| crystal | symmetry | case | lab value | method | remark | result |
|---|---|---|---|---|---|---|
| orthorhombic GaNdO3 | - | - | - | PBEsol, with the gap widened to HSE06's | 4f levels left out | electronic permittivity with the gap widened to HSE06's 4.3; static permittivity with the gap widened to HSE06's 23.5 |
| cubic double perovskite WMgBa2O6(110) slab | - | - | - | r2SCAN+rVV10 | - | surface energy 1.4 J/m² |
| BaAgAs | P63/mmc | - | - | DFT-r2SCAN | - | density 6.37 g/cm³; energy above competing phases -79 meV/atom; cohesive energy 3.53 eV/atom |
| Si3As4 | P-43m | - | - | HSE06, on the structure from r2SCANh, of the electrons alone, at long wavelengths | - | refractive index in HSE06 3.549; birefringence in HSE06 0.000 |
| TaFeCa2O6 | P21/m | - | - | Boltzmann equation in r2SCAN | without scattering by spins | ratio of the best direction's lattice thermal conductivity to the worst's at 300 K by the Boltzmann equation in r2SCAN 1.34; lattice thermal conductivity in its worst direction at 300 K by the Boltzmann equation in r2SCAN 3.48 W/(m K); mean lattice thermal conductivity in r2SCAN at 300 K 4.04 W/(m K) |
| ordered Mg0.2Hg0.8Te(110) slab | I-4 | - | - | DFT-r2SCAN | - | surface energy 0.2 J/m² |
| tetragonal CoLa2O4(110) slab | I4/mmm | - | - | DFT-r2SCAN | - | surface energy 0.9 J/m² |
| Mn12Fe17 | I-43m | - | - | DFT-r2SCAN | - | bulk modulus 115 GPa |
| spinel Ga2ZnO4 | Fd-3m | temperature: 300 | thermal conductivity 22.9 W/(m K) (single crystal, 295 K, 2-omega method) | DFT-HSE06 | - | lattice thermal conductivity along c at 300 K by the Boltzmann equation in HSE06 23.43 W/(m K) |
| Sn2TiO4 | Pbam | no spin | - | r2SCAN+rVV10 | - | bulk modulus 68 GPa |
| hcp Hf | P63/mmc | (21-30) surface | Hf (P63/mmc): work function 3.53 eV (thermal work function, thermionic) | DFT-r2SCAN | - | work function 3.4 eV |
| TlCrTeO6 | P-31c | - | - | r2SCAN+U | - | shear modulus 65 GPa; Young's modulus 170 GPa |
| Nb4Ba3O12 | Im-3m | - | - | r2SCAN with the coupling to phonons | - | Sommerfeld coefficient γ in r2SCAN, with any correction for spin-orbit coupling 10.89 mJ/(mol K²) |
| Pd6TaHf | P63/mmc | - | - | Meep, on r2SCAN | - | wire-grid extinction ratio at 365 nm 38.0 dB; wire-grid transmittance at 365 nm 67 % |
| InRb2Ge4As7 | Cm | - | - | Boltzmann equation in r2SCAN+rVV10 | without scattering by electrons | ratio of the lattice thermal conductivity in r2SCAN with dispersion forces at 300 K in the best direction to that in the worst 8.58; lattice thermal conductivity in r2SCAN with dispersion forces at 300 K in the worst direction 0.38 W/(m K); mean lattice thermal conductivity at 300 K by the Boltzmann equation in r2SCAN 1.53 W/(m K) |
| BaZrTe3 | Pnma | temperature: 300, grain: 20 | - | Boltzmann equation in PET-OMAD, on a structure that the potential relaxed and DFT didn't | - | mean lattice thermal conductivity at 300 K by the Boltzmann equation in a learned potential 0.94 W/(m K); lattice thermal conductivity in its best direction at 300 K by the Boltzmann equation in a learned potential 1.22 W/(m K); lattice thermal conductivity in its worst direction at 300 K by the Boltzmann equation in a learned potential 0.72 W/(m K); ratio of the best direction's lattice thermal conductivity to the worst's at 300 K by the Boltzmann equation in a learned potential 1.71; mean lattice thermal conductivity with one isotope of each element at 300 K by the Boltzmann equation in a learned potential 0.95 W/(m K); mean width of the phonons, as a share of their frequency, at 300 K by the Boltzmann equation in a learned potential 5.22 % |